Formula & Symmetry & Theory & Remark & Result & measured \\
\hline
omega-phase Ti & - & r2SCAN meta-GGA & the magnetic order is undecided & highest magnetic moment on any atom 0.46 μB; μ_0M_s 0.05 T; absolute spin polarisation at the Fermi level 9 %; energy of the lowest non-ferromagnetic order relative to the ferromagnetic state -1 meV per magnetic atom & - \\
MgMnO$_{3}$ ilmenite & - & r2SCAN meta-GGA & - & highest magnetic moment on any atom 2.50 μB; μ_0M_s 0.00 T; energy of the lowest non-ferromagnetic order relative to the ferromagnetic state -2 meV per magnetic atom & ordered moment 2.527 μB (for Mn, 3 K, powder neutron diffraction) \\
orthorhombic Pr$_{2}$GaTe & No. 63 & r2SCAN meta-GGA & 4f moments left out; the magnetic order is undecided & highest magnetic moment on any atom 0.08 μB; μ_0M_s 0.03 T; absolute spin polarisation at the Fermi level 4 %; energy of the lowest non-ferromagnetic order relative to the ferromagnetic state 3 meV per magnetic atom & - \\
MnFe6Ga6 & R-3m & r2SCAN meta-GGA & - & highest magnetic moment on any atom 3.89 μB; μ_0M_s 1.26 T; absolute spin polarisation at the Fermi level 42 %; energy of the lowest non-ferromagnetic order relative to the ferromagnetic state 12 meV per magnetic atom & - \\
tetragonal TbMn$_{2}$Si$_{2}$ & No. 139 & r2SCAN meta-GGA & 4f moments left out & highest magnetic moment on any atom 3.18 μB; μ_0M_s 0.00 T; absolute spin polarisation at the Fermi level 0.00 %; energy of the lowest non-ferromagnetic order relative to the ferromagnetic state -36 meV per magnetic atom & ordered moment 8.9 μB (for Tb, 4.2 K, neutron powder diffraction), saturation moment per atom 1.12 μB (ThCr2Si2 type, powder, 4.2 K, at 20 kOe, Faraday method) \\
orthorhombic KV$_{8}$O$_{14}$ & No. 26 & r2SCAN meta-GGA & the magnetic order is undecided & highest magnetic moment on any atom 1.01 μB; μ_0M_s 0.00 T; absolute spin polarisation at the Fermi level 0.00 %; energy of the lowest non-ferromagnetic order relative to the ferromagnetic state -36 meV per magnetic atom & - \\
tetragonal MnPt$_{8}$ & No. 139 & r2SCAN meta-GGA & - & highest magnetic moment on any atom 4.06 μB; μ_0M_s 0.48 T; absolute spin polarisation at the Fermi level 12 %; energy of the lowest non-ferromagnetic order relative to the ferromagnetic state 14 meV per magnetic atom & - \\
Eu3HgO & Pm-3m & r2SCAN meta-GGA & - & highest magnetic moment on any atom 6.71 μB; μ_0M_s 2.10 T; absolute spin polarisation at the Fermi level 59 %; energy of the lowest non-ferromagnetic order relative to the ferromagnetic state 28 meV per magnetic atom & - \\
cubic Sr$_{26}$MnO$_{27}$ & No. 225 & r2SCAN0 & the magnetic order is undecided & highest magnetic moment on any atom 4.51 μB; μ_0M_s 0.06 T & - \\
trigonal Sr$_{6}$Ru$_{3}$O$_{14}$ & No. 143 & r2SCAN+rVV10 & - & highest magnetic moment on any atom 1.55 μB; μ_0M_s 0.00 T; energy of the lowest non-ferromagnetic order relative to the ferromagnetic state -14 meV per magnetic atom & - \\
Co3O2F4 & P21/c & r2SCAN+rVV10 & - & highest magnetic moment on any atom 2.64 μB; μ_0M_s 0.00 T; energy of the lowest non-ferromagnetic order relative to the ferromagnetic state -226 meV per magnetic atom & - \\
Sr3FeTiO7 & I4mm & r2SCAN+U & the magnetic order is undecided & highest magnetic moment on any atom 3.49 μB; μ_0M_s 0.31 T; absolute spin polarisation at the Fermi level 100 %; energy of the lowest non-ferromagnetic order relative to the ferromagnetic state 0.0 meV per magnetic atom & - \\
orthorhombic GaTi$_{7}$O$_{16}$ & No. 71 & r2SCANh & - & highest magnetic moment on any atom 0.05 μB; μ_0M_s 0.02 T & - \\
full-Heusler Ru$_{2}$MnSi & - & r2SCAN meta-GGA & - & highest magnetic moment on any atom 3.29 μB; μ_0M_s 0.00 T; absolute spin polarisation at the Fermi level 0.00 %; energy of the lowest non-ferromagnetic order relative to the ferromagnetic state -79 meV per magnetic atom & - \\
AgInCr$_{4}$S$_{8}$ thiospinel & - & r2SCAN meta-GGA & - & highest magnetic moment on any atom 2.78 μB; μ_0M_s 0.52 T; energy of the lowest non-ferromagnetic order relative to the ferromagnetic state 5 meV per magnetic atom & - \\
triclinic Cu$_{7}$FeSn$_{4}$Se$_{4}$S$_{8}$ & No. 1 & r2SCAN meta-GGA & - & highest magnetic moment on any atom 3.29 μB; μ_0M_s 0.00 T; energy of the lowest non-ferromagnetic order relative to the ferromagnetic state -28 meV per magnetic atom & - \\